First-principles data

Cu3TaSSe3 (R3m) by LDA (remark: doubtful: it includes the strain energy of another functional's geometry) -> formation energy -0.51 eV atom⁻¹
YCuIn (P-62m) by PBEsol -> cell volume per atom 20.3 A^3/atom
VPd₂ (Immm, no. 71), -1.6% axial strain in the [001] direction by HSE06 -> minimum optical phonon frequency ω_min at the Γ point (imaginary modes negative) 136.3 cm⁻¹
WPt5 (P-62m) by HSE06 -> second-order elastic constant C33 484.5 GPa, second-order elastic constant C44 23.95 GPa, ν (Hill average) 0.410, vL (polycrystal) 4.233 km/s, transverse acoustic velocity vT in polycrystalline form 1.655 km/s, Debye temperature from elastic constants 226.0 K
CdCu₂O₃ (Pmmn, no. 59) by WC (remark: doubtful: it includes the strain energy of another functional's geometry) -> formation energy -0.69 eV atom⁻¹
PdGeS₃ (C2/m, no. 12) by B3PW91 -> calculated energy band gap 2.55 eV
Sc₂O₂Se (P3̄m1, no. 164), -2% axial strain in the [0001] direction by MS-PBEl -> calculated minimum direct energy gap 2.531 eV
MgZrPdAg (F4̄3m, no. 216) by LDA -> formation energy -0.44 eV atom⁻¹
RbLi₂F₃ (I4/mmm, no. 139) by r2SCAN+D3(BJ) -> directional harmonic mean hole mass ⟨1/mh*⟩⁻¹ 2.290 m0
RhZnAl₄ (I4₁/amd, no. 141) by r2SCAN+rVV10 -> cell volume per atom 16.8 A^3/atom
Ta₈Cd (I4/mmm, no. 139) by AM05 -> calculated energy band gap 0.00 eV
C (carbon) (Fd3̄m, no. 227) by PBEsol -> ε∞ (isotropic average) 5.795, long-wavelength index of refraction (isotropic average) 2.407, birefringence (ne − no) 0.000 [experiment: electronic permittivity = 5.7, refractive index = 2.42 (diamond, at 514.5 nm); C (graphite, P63/mmc): size of the birefringence = 0.5 (single crystal)]
ordered ZnSe₀.₂₅S₀.₅Te₀.₂₅ (Cm, no. 8), +2.4% axial strain in the [100] direction by PBEsol -> calculated minimum direct energy gap 0.585 eV
ordered AlAs₀.₇₅Sb₀.₂₅ (Pmm2, no. 25) by DD-r2SCANH -> calculated minimum direct energy gap 1.648 eV
ordered Mg₀.₂Cd₀.₆Zn₀.₂Te (R3m, no. 160) by PBEsol -> directional harmonic mean hole mass ⟨1/mh*⟩⁻¹ 0.195 m0, Hill-averaged shear modulus GH 14.60 GPa, modulus of elasticity (Hill average) 39.18 GPa, second-order elastic constant C11 63.99 GPa, second-order elastic constant C12 30.94 GPa
FeRu3Ga12 (Amm2), +3.6% biaxial strain in the (001) plane by HSE06 (remark: without LO-TO splitting) -> ω_max(Γ) 340 cm⁻¹
HfZrCoNi (Amm2, no. 38), (001) plane strained biaxially by -2% by PBEsol -> DOS near EF (about ±0.2 eV) 0.755 states/eV per atom, Fermi velocity averaged over the Fermi surface 3.158 10⁵ m/s, elastic strain energy 6.162 meV atom⁻¹, direction-averaged in-plane stress σip (positive for tension) -3.537 GPa
BaZnO₂ (barium zinc oxide) (P3₁21, no. 152) by r2SCAN+D3(BJ) -> calculated energy band gap 2.90 eV
Nb₄Co₄Ga₂BiSb (I4̄, no. 82) by r2SCAN+rVV10 -> formation energy -0.30 eV atom⁻¹
Ni₅AgSn₂ (Amm2, no. 38) by rSCAN -> DOS near EF (about ±0.2 eV) 0.589 states/eV per atom
ordered Cd₀.₅Zn₀.₅S₀.₅Se₀.₅ (P3m1, no. 156), (0001) plane strained biaxially by -2.4% by SCAN0 -> calculated energy band gap 3.07 eV [experiment: Cd0.5Zn0.5S0.5Se0.5 (wurtzite, P63mc): band gap = 2.45 eV (film, 300 K, optical transmission)]
CaBiS2Br (C2/m) by TASK -> calculated minimum direct energy gap 3.112 eV
RaCaSe2 (R-3m) by HISS -> cell volume per atom 32.5 A^3/atom
NiPt₂Au₉ (C2/m, no. 12) by r2SCAN -> shortest bond length from Ni to its first coordination sphere 2.768 Å, d_max from Ni to its first coordination shell 2.864 Å
In2SnI4 (C2/m) by HSE06 -> formation energy -0.58 eV atom⁻¹
ordered Ir₃Si₀.₅Ge₀.₅ (I4̄2m, no. 121) by PET-MAD-S 1.6 (machine-learned potential) -> Hill-averaged shear modulus GH 87.21 GPa, modulus of elasticity (Hill average) 235.5 GPa, maximum zone-centre vibrational frequency of the computational cell 384.3 cm⁻¹, excess enthalpy over a mechanical mixture of I4/mcm Ir₃Si and I4/mcm Ir₃Ge 3.838 meV atom⁻¹, ν (Hill average) 0.350, vL (polycrystal) 4.507 km/s
Sc₃In₂GaN₆ (P3̄m1, no. 164) by r2SCAN -> calculated energy band gap 2.17 eV
MgScPdCu (F4̄3m, no. 216) by revTPSS -> DOS near EF (about ±0.2 eV) 0.641 states/eV per atom, Fermi velocity averaged over the Fermi surface 5.678 10⁵ m/s
CaWO₄ (calcium wolframate) (I4₁/a, no. 88), +3% uniaxial deformation along [001], cell otherwise fixed by HSE06 -> avg. NN distance rNN 1.900 Å, shortest bond length from O to its first coordination sphere 1.781 Å, d_max from O to its first coordination shell 1.781 Å
KLaZr2O6 (P4/mmm) by PBEsol -> Hill-averaged shear modulus GH 86.50 GPa, modulus of elasticity (Hill average) 221.3 GPa, second-order elastic constant C11 310.9 GPa, second-order elastic constant C12 69.66 GPa, second-order elastic constant C13 100.9 GPa
TaTiCN (Pmm2, no. 25) by r2SCAN -> D_calc 9.835 g/cm³, avg. NN distance rNN 2.197 Å, unit-cell edge length a 2.794 Å, cell length b 2.973 Å, unit-cell edge length c 5.180 Å, avg. NN distance at the Ti site (6 neighbors) 2.222 Å
Cu₃O (P3̄1m, no. 162), at 3 GPa by PBEsol -> DOS near EF (about ±0.2 eV) 0.234 states/eV per atom